Calculated properties

Q: What does PET-OMat-S (machine-learned potential) give for NiAs-type SnCu (P6$_3$/mmc) (-3% uniaxial strain along [0001])?
A: The volume is 19.2 Å³ per atom.
Experimentally, unstrained SnCu (P63/mmc) has a volume of 19.33 Å³/atom (diffraction).

Q: What does PBEsol give for Nb8CN7 (C2/m) (+1% uniaxial strain along [100])?
A: The volume is 10.5 Å³ per atom.

Task: estimate the MACE-MPA-0 (machine-learned potential) result for AuAgSb (P4/nmm).
Answer: volume 22.2 Å³ per atom

Task: estimate the LDA result for ordered Ge$_{0.875}$Sn$_{0.125}$ (P3m1).
Answer: volume 23.6 Å³ per atom

Q: What does PBEsol give for Ti$_2$Sn (P6$_3$/mmc) (at 7.5 GPa)?
A: The volume is 16.7 Å³ per atom.
As measured, Ti2Sn (P63/mmc) at ambient pressure has a volume of 17.81 Å³/atom (diffraction).

Task: estimate the PET-MAD-S 1.6 (machine-learned potential) result for YGa$_2$N$_3$ (P$\bar{3}$m1).
Answer: volume 11.0 Å³ per atom

Task: estimate the MACE-MPA-0 (machine-learned potential) result for ZnMn$_2$Se$_4$ (Fd$\bar{3}$m).
Answer: volume 21.8 Å³ per atom

Q: What does PBEsol give for ordered Cd$_{0.5}$Hg$_{0.5}$Se (P3m1)?
A: The volume is 28.7 Å³ per atom.

Task: estimate the PET-MAD-S 1.6 (machine-learned potential) result for MgZn$_2$O$_3$ (P$\bar{3}$m1) (at 6 GPa).
Answer: volume 9.3 Å³ per atom

Task: estimate the SevenNet-l3i5 (machine-learned potential) result for GeHfO$_4$ (P2$_1$/m) (-1.5% uniaxial strain along [100]).
Answer: volume 18.0 Å³ per atom
Experimentally, unstrained GeHfO4 (I41/a) has a volume of 10.34 Å³/atom (diffraction).

Task: estimate the PBEsol result for In$_2$GaPSb$_2$ (I$\bar{4}$m2) (-1% uniaxial strain along [001]).
Answer: volume 29.3 Å³ per atom

Q: What does rSCAN give for ordered InSb$_{0.25}$As$_{0.75}$ (P$\bar{4}$3m)?
A: The volume is 30.2 Å³ per atom.

Q: What does r²SCAN give for Y2ScIn3N6 (C2)?
A: The volume is 13.2 Å³ per atom.

Task: estimate the optB88-vdW result for CaB$_2$SnO$_6$ (R$\bar{3}$) (at 6 GPa).
Answer: volume 10.8 Å³ per atom
In the lab, CaB2SnO6 (R-3) at ambient pressure shows a volume of 10.96 Å³/atom (diffraction).

Q: What does r²SCAN give for SnCSi$_2$O$_8$ (Cmmm)?
A: The volume is 8.8 Å³ per atom.

Q: What does SCAN give for CaAl$_2$TiO$_6$ (P4/mmm)?
A: The volume is 9.5 Å³ per atom.